Simulation summary

Within DFT (r2SCAN), NbMnP (space group Pnma, No. 62) is found to have an electronic density of states near the Fermi level (within about 0.4 eV) of 0.663 states/eV per atom, a spin polarization ratio near the Fermi energy of -2.83 % and a maximum local spin moment of 2.220 μ_B. Experimentally, it has an ordered moment of 1.2 μB (for Mn).
Within DFT (r2SCAN), a chlorine dopant on an oxygen site (ClO) in ScYO<sub>3</sub> (space group R3c, No. 161) (16.7% Cl) is found to have an a of 5.746 angstrom, a unit-cell parameter c of 15.84 angstrom, an average bond length at the dopant site (4 nearest neighbors) of 2.693 angstrom and an atomic volume change ΔΩ/Ω<sub>0</sub> of 15.11 %.
TiPtNiAl<sub>3</sub>(010) (space group Amm2, No. 38) (7.8 Å film) was studied in DFT (PBEsol), where its WF equals 4.5 eV.
strontium lanthanum gallate(100) (space group I4mm, No. 107) (7.7 Å film) was studied in DFT (PBE), where its calculated bandgap energy equals 2.9 eV.
Within DFT (PBEsol), Zn3CdS2Se2 (space group Pm) (remark: doubtful: it includes the strain energy of another functional's geometry) is found to have an enthalpy of formation of -0.7 eV atom⁻¹.
Zn<sub>2</sub>SeTe(11-20) (space group P3m1, No. 156) (8.4 Å film) was studied in HSE06@PBE, where its calculated direct band gap equals 2.619 eV. In experiments on bulk ZnSe0.5Te0.5 (alloy, F-43m), the band gap is 2.3 eV.
Within r2SCAN+rVV10, Bi substituting for Se (next to 3 Mo) in NbMoSe4 (space group P-6m2) (25% Bi) is found to have an electronic density of states near the Fermi level (within about 0.4 eV) of 0.675 states/eV per atom.
Within optB88-vdW, a neutral vacant tin site (VSn) in SnSb<sub>2</sub>S<sub>2</sub>Te<sub>2</sub> (space group R3m, No. 160) (28-atom cell, from the pure elements) (remark: doubtful: it includes the strain energy of another functional's geometry) is found to have a formation enthalpy of 2.0 eV.
Neutral lithium on the copper site (LiCu) (site 1 of 2) in LiCu<sub>3</sub> (space group I4/mmm, No. 139) (32-atom cell, Li-rich) was studied in DFT (r2SCAN), where its formation enthalpy equals 0.0 eV.
A neutral Hg vacancy (next to 1 S and 3 Se) in Hg2SSe (space group P3m1) (36-atom cell, from the pure elements) was studied in DFT (PBE), where its formation enthalpy equals 2.0 eV.
Within PBE0, HfZrCl8 (space group P2) is found to have a calculated bandgap energy of 5.7 eV.
Within DFT (PBEsol), HfZrSi<sub>2</sub>Se<sub>2</sub> (space group Imma, No. 74) is found to have an enthalpy of formation of -1.1 eV atom⁻¹.